| formula | space group | system | functional | remark | result | expt. |
|---|---|---|---|---|---|---|
| P₆Ta₅ | P6₃/mcm, No. 193 | - | PBE | - | length of lattice vector a 6.046 angstrom; lattice constant c 11.77 angstrom; ρ 9.725 g/cm³; mean nearest-neighbour distance 2.510 angstrom; minimum distance from Ta to its nearest neighbors 2.508 angstrom; maximum first-shell bond length around tantalum 2.592 angstrom | - |
| Sb₂SrZn₂ | P-3m1, No. 164 | - | r2SCAN | - | length of lattice vector a 4.513 angstrom; lattice constant c 7.741 angstrom; ρ 5.618 g/cm³; mean nearest-neighbour distance 2.837 angstrom | a = 4.5, c = 7.716 Å (polycrystal, powder X-ray diffraction) |
| Al₂NP | P3m1, No. 156 | - | PBEsol | - | length of lattice vector a 3.460 angstrom; lattice constant c 5.765 angstrom; ρ 2.750 g/cm³; mean nearest-neighbour distance 2.025 angstrom; minimum distance from P to its nearest neighbors 2.247 angstrom; maximum first-shell bond length around phosphorus 2.359 angstrom | - |
| Cu₂O (cuprous oxide) | R-3m, No. 166 | +1.2% [1-100] uniaxial strain | PBEsol | - | length of lattice vector a 6.355 angstrom; lattice constant c 10.54 angstrom; ρ 3.919 g/cm³; mean nearest-neighbour distance 1.837 angstrom; minimum distance from O to its nearest neighbors 1.828 angstrom; maximum first-shell bond length around oxygen 1.882 angstrom | unstrained Cu2O (cuprite, Pn-3m): density 6.1047 g/cm³ (299 K, X-ray density) |
| GeF₂ (germanium difluoride) | P2₁2₁2₁, No. 19 | +3% [001] uniaxial strain | rev-vdW-DF2 | - | length of lattice vector a 4.551 angstrom; unit-cell edge length b 5.151 angstrom; lattice constant c 8.195 angstrom; ρ 3.825 g/cm³; mean nearest-neighbour distance 1.904 angstrom; minimum distance from F to its nearest neighbors 1.895 angstrom | GeF2 (P212121): a = 4.682, b = 5.158, c = 8.312 Å (diffraction, on the paper's own axes); unstrained GeF2 (orthorhombic, P212121): density 3.64 g/cm³ (298 K) |
| CHfTi | R3m, No. 160 | (0001) plane strained biaxially by +0.5% | PBE | - | length of lattice vector a 3.215 angstrom; lattice constant c 15.02 angstrom; ρ 8.835 g/cm³; mean nearest-neighbour distance 2.180 angstrom; minimum distance from Hf to its nearest neighbors 2.275 angstrom; maximum first-shell bond length around hafnium 2.275 angstrom | - |
| Al₃CoCu | P3m1, No. 156 | - | PBEsol | - | length of lattice vector a 4.040 angstrom; lattice constant c 4.896 angstrom; ρ 4.882 g/cm³; mean nearest-neighbour distance 2.410 angstrom; minimum distance from Al to its nearest neighbors 2.376 angstrom; maximum first-shell bond length around aluminum 3.070 angstrom | - |
| Cs3CuF5 | P4/mbm | - | r2SCAN | - | length of lattice vector a 7.806 angstrom; lattice constant c 6.617 angstrom; ρ 4.590 g/cm³; mean nearest-neighbour distance 2.368 angstrom; minimum distance from Cs to its nearest neighbors 2.875 angstrom; maximum first-shell bond length around cesium 3.363 angstrom | - |
| TiSiO₄ (titanium orthosilicate) | C2, No. 5 | (010) plane strained biaxially by +1% | PBEsol | - | length of lattice vector a 14.46 angstrom; unit-cell edge length b 5.127 angstrom; lattice constant c 9.409 angstrom; ρ 2.538 g/cm³; mean nearest-neighbour distance 1.692 angstrom; minimum distance from Ti to its nearest neighbors 1.793 angstrom | - |
| HfO₅W | I4mm, No. 107 | - | PBE | - | length of lattice vector a 5.322 angstrom; lattice constant c 9.676 angstrom; ρ 5.359 g/cm³; mean nearest-neighbour distance 1.879 angstrom; minimum distance from Hf to its nearest neighbors 1.996 angstrom; maximum first-shell bond length around hafnium 2.022 angstrom | - |
| CoMnSbO6 | P42nm | - | PBE+U | - | length of lattice vector a 4.586 angstrom; lattice constant c 9.156 angstrom | - |
| GaHg₂Ni₃ | P4/mmm, No. 123 | +0.75% [110] uniaxial strain | PBE | - | length of lattice vector a 2.997 angstrom; lattice constant c 9.838 angstrom; ρ 12.16 g/cm³; mean nearest-neighbour distance 2.615 angstrom; minimum distance from Ga to its nearest neighbors 2.491 angstrom; maximum first-shell bond length around gallium 2.505 angstrom | - |
| CGeSi₂ | P3m1, No. 156 | - | PBEsol | - | length of lattice vector a 3.421 angstrom; lattice constant c 11.82 angstrom; ρ 3.904 g/cm³; mean nearest-neighbour distance 2.055 angstrom | - |
| ordered PbS₀.₅Se₀.₂₅Te₀.₂₅ | Pm, No. 6 | - | rev-vdW-DF2 | doubtful | length of lattice vector a 4.355 angstrom; mean first-shell distance at the Pb site 2.984 angstrom | - |
| CaFeO₆Si₂ hedenbergite | - | - | PBEsol | - | length of lattice vector a 9.934 angstrom; unit-cell edge length b 8.835 angstrom; lattice constant c 5.179 angstrom; ρ 3.733 g/cm³; mean nearest-neighbour distance 1.738 angstrom; conventional-cell β 103.8 ° | a = 9.845, b = 9.029, c = 5.245 Å (single crystal, 298 K, single-crystal X-ray diffraction, on the paper's own axes), density 3.657 g/cm³ (hedenbergite, single crystal, 298 K) |
| GeO₇SnY₂ | Cm, No. 8 | - | PBE | - | length of lattice vector a 6.916 angstrom; unit-cell edge length b 9.435 angstrom; lattice constant c 5.277 angstrom; ρ 4.735 g/cm³; mean nearest-neighbour distance 1.923 angstrom; conventional-cell β 101.4 ° | - |
| AuNa₃O | Pm-3m, No. 221 | - | PBEsol | - | length of lattice vector a 4.545 angstrom; ρ 4.987 g/cm³; mean nearest-neighbour distance 2.461 angstrom | - |
| CoNiSi₄ | R-3m, No. 166 | - | PBEsol | - | length of lattice vector a 3.769 angstrom; lattice constant c 18.48 angstrom; ρ 5.038 g/cm³; mean nearest-neighbour distance 2.289 angstrom; minimum distance from Ni to its nearest neighbors 2.321 angstrom; maximum first-shell bond length around nickel 2.346 angstrom | - |
| AgLi | P3m1, No. 156 | - | PBE | - | length of lattice vector a 2.932 angstrom; lattice constant c 9.446 angstrom; ρ 5.424 g/cm³; mean nearest-neighbour distance 2.772 angstrom; minimum distance from Ag to its nearest neighbors 2.771 angstrom; maximum first-shell bond length around silver 2.993 angstrom | AgLi (CsCl type, Pm-3m): density 5.99 g/cm³ |
| As₄Mo₅ | I4/m, No. 87 | - | PBE | - | length of lattice vector a 9.679 angstrom; lattice constant c 3.292 angstrom; ρ 8.392 g/cm³; mean nearest-neighbour distance 2.541 angstrom | a = 9.595, c = 3.284 Å (powder, X-ray diffraction) |
| trigonal yttrium oxysulfide | - | - | PBE | - | length of lattice vector a 3.805 angstrom; lattice constant c 6.618 angstrom; ρ 4.840 g/cm³; mean nearest-neighbour distance 2.395 angstrom; minimum distance from S to its nearest neighbors 2.885 angstrom; maximum first-shell bond length around sulfur 2.885 angstrom | a = 3.79, c = 6.596 Å, density 4.86 g/cm³ |
| ordered In₀.₂₅Ga₀.₇₅P | R3m, No. 160 | -2.4% [1-100] uniaxial strain | PBE | - | length of lattice vector a 3.907 angstrom; lattice constant c 39.18 angstrom; ρ 4.241 g/cm³; mean nearest-neighbour distance 2.394 angstrom; minimum distance from P to its nearest neighbors 2.370 angstrom; maximum first-shell bond length around phosphorus 2.567 angstrom | - |
| TaW2N3 | P-6m2 | +2% uniaxial strain along [0001] | PBEsol | - | length of lattice vector a 2.863 angstrom; lattice constant c 17.56 angstrom; ρ 15.74 g/cm³; mean nearest-neighbour distance 2.194 angstrom; minimum distance from N to its nearest neighbors 2.168 angstrom; maximum first-shell bond length around nitrogen 2.245 angstrom | - |
| NaBiTi₂O₆ (sodium bismuth titanate) | R3, No. 146 | -0.8% [0001] uniaxial strain | r2SCAN | - | length of lattice vector a 5.468 angstrom; lattice constant c 13.54 angstrom; ρ 6.021 g/cm³; mean nearest-neighbour distance 1.966 angstrom; minimum distance from Na to its nearest neighbors 2.441 angstrom; maximum first-shell bond length around sodium 2.507 angstrom | unstrained Na0.5Bi0.5TiO3 (alloy, rhombohedral perovskite, R3c): density 6.01 g/cm³ (ceramic, X-ray density, powder XRD Rietveld) |